Simulation summary

Q: What does r2SCAN+U+rVV10 give for tenorite (CuO)?
A: The maximum magnetic moment on an individual atom is 0.64 Bohr magnetons, the μ$_{0M}$ is 0.00 T and the FM stabilisation energy against the most favourable competing order is -42 meV per magnetic atom.
Measurements on CuO (C2/c) find an ordered moment of 0.68 μB (monoclinic tenorite, AF1 collinear AFM phase, for Cu, neutron diffraction).

Task: estimate the r2SCAN+rVV10 result for TiFeIrGa [F-43m].
Answer: maximum magnetic moment on an individual atom 0.73 Bohr magnetons, μ$_{0M}$ 0.00 T and FM stabilisation energy against the most favourable competing order -6 meV per magnetic atom

Q: What does r2SCAN+rVV10 give for Ba$_2$FeS$_4$ [P$\bar{1}$, no. 2]?
A: The maximum magnetic moment on an individual atom is 3.45 Bohr magnetons, the μ$_{0M}$ is 0.00 T and the FM stabilisation energy against the most favourable competing order is -239 meV per magnetic atom.

Q: What does r²SCAN give for UNbB2 [Cmcm]?
A: The maximum magnetic moment on an individual atom is 1.90 Bohr magnetons, the μ$_{0M}$ is 0.00 T, the absolute spin polarisation at the Fermi level is 0.00 % and the FM stabilisation energy against the most favourable competing order is -38 meV per magnetic atom.

Task: estimate the r²SCAN result for Co$_8$Ga$_7$Ge$_5$ [P3m1, no. 156] (remark: the magnetic order is undecided).
Answer: maximum magnetic moment on an individual atom 0.44 Bohr magnetons, μ$_{0M}$ 0.00 T, absolute spin polarisation at the Fermi level 0.00 % and FM stabilisation energy against the most favourable competing order 0.0 meV per magnetic atom

Q: What does r²SCAN give for V$_2$AsSe [P$\bar{6}$m2, no. 187]?
A: The maximum magnetic moment on an individual atom is 1.97 Bohr magnetons, the μ$_{0M}$ is 0.00 T and the FM stabilisation energy against the most favourable competing order is -131 meV per magnetic atom.

Task: estimate the r²SCAN result for NbCoAl [Pnma].
Answer: maximum magnetic moment on an individual atom 1.47 Bohr magnetons, μ$_{0M}$ 0.44 T, absolute spin polarisation at the Fermi level 18 % and FM stabilisation energy against the most favourable competing order 5 meV per magnetic atom

Q: What does GGA-PBEsol give for NaNiV$_3$O$_9$ [Ama2, no. 40] (remark: the magnetic order is undecided)?
A: The maximum magnetic moment on an individual atom is 1.43 Bohr magnetons and the μ$_{0M}$ is 0.11 T.

Task: estimate the r²SCAN result for Sr$_7$In [Pnma, no. 62].
Answer: maximum magnetic moment on an individual atom 0.23 Bohr magnetons, μ$_{0M}$ 0.02 T and absolute spin polarisation at the Fermi level 36 %

Q: What does r2SCAN+rVV10 give for Hg$_{11}$TcTe$_4$S$_8$ [P1, no. 1]?
A: The maximum magnetic moment on an individual atom is 2.94 Bohr magnetons, the μ$_{0M}$ is 0.00 T, the absolute spin polarisation at the Fermi level is 0.00 % and the FM stabilisation energy against the most favourable competing order is -44 meV per magnetic atom.

Task: estimate the r2SCAN+U result for Mg$_4$CoV$_3$P$_{16}$O$_{48}$ [P$\bar{1}$, no. 2] (remark: the magnetic order is undecided).
Answer: maximum magnetic moment on an individual atom 2.64 Bohr magnetons, μ$_{0M}$ 0.08 T and FM stabilisation energy against the most favourable competing order -1 meV per magnetic atom

Q: What does r²SCAN give for Ag$_{20}$Bi$_3$PdF$_{32}$ [I$\bar{4}$2m, no. 121] (remark: the magnetic order is undecided)?
A: The maximum magnetic moment on an individual atom is 1.65 Bohr magnetons, the μ$_{0M}$ is 0.04 T and the FM stabilisation energy against the most favourable competing order is 0.0 meV per magnetic atom.

Q: What does HSE give for Sr6Pb7Mn13O39 [P1] (remark: the magnetic order is undecided)?
A: The maximum magnetic moment on an individual atom is 2.46 Bohr magnetons, the μ$_{0M}$ is 0.05 T and the FM stabilisation energy against the most favourable competing order is -1 meV per magnetic atom.

Q: What does r2SCAN+rVV10 give for MoRuBi$_4$ [P2$_1$2$_1$2, no. 18]?
A: The maximum magnetic moment on an individual atom is 1.50 Bohr magnetons, the μ$_{0M}$ is 0.00 T, the absolute spin polarisation at the Fermi level is 0.00 % and the FM stabilisation energy against the most favourable competing order is -26.6 meV per magnetic atom.

Q: What does r²SCAN give for CoRuAl2 [P4/mmm]?
A: The maximum magnetic moment on an individual atom is 0.71 Bohr magnetons, the μ$_{0M}$ is 0.00 T, the absolute spin polarisation at the Fermi level is 0.00 % and the FM stabilisation energy against the most favourable competing order is -8 meV per magnetic atom.

Task: estimate the r2SCAN0 result for NaCa$_6$GdF$_{16}$ [P$\bar{6}$m2, no. 187] (remark: the magnetic order is undecided).
Answer: maximum magnetic moment on an individual atom 6.91 Bohr magnetons and μ$_{0M}$ 0.28 T